Computed values

According to DFT-HSE06, orthorhombic Cd<sub>2</sub>MgSe<sub>3</sub> (space group Immm) (on the lattice of Ca2MgSe3) has a calculated energy band gap of 0.70 eV. At the r2SCAN+rVV10 level, hexagonal Ir<sub>2</sub>B<sub>3</sub> (space group P6<sub>3</sub>/mmc) (on the lattice of Co2B3) shows a calculated energy band gap of 0.00 eV. According to HSEsol, tetragonal ordered Mg<sub>1.5</sub>Cd<sub>0.5</sub>SnO<sub>3</sub> (space group P4mm) has a calculated energy band gap of 0.89 eV. Experiment gives C8H22N2O20 (P-1) at ambient pressure an optical gap of 4.01 eV. According to rVV10, triclinic C<sub>8</sub>H<sub>22</sub>N<sub>2</sub>O<sub>20</sub> (space group P-1) (at 4.5 GPa) has a calculated energy band gap of 3.05 eV. According to DFT-HSE06, tetragonal Ba<sub>3</sub>AsClBr<sub>2</sub> (space group P4/mmm) (on the lattice of Sr3AsClBr2) has a calculated energy band gap of 1.06 eV. According to optB88-vdW, KMgIrCl6 (space group P312) has a calculated energy band gap of 2.29 eV. According to DFT-PBEsol, trigonal BaSr<sub>2</sub>Ti<sub>3</sub>O<sub>9</sub> (space group P-3m1) (+2.4% uniaxial strain along [11-20]) has a calculated energy band gap of 1.70 eV. According to GW (G₀W₀@HSE06), POCl3 (space group Pmn21) (at 1.5 GPa) has a calculated energy band gap of 8.62 eV.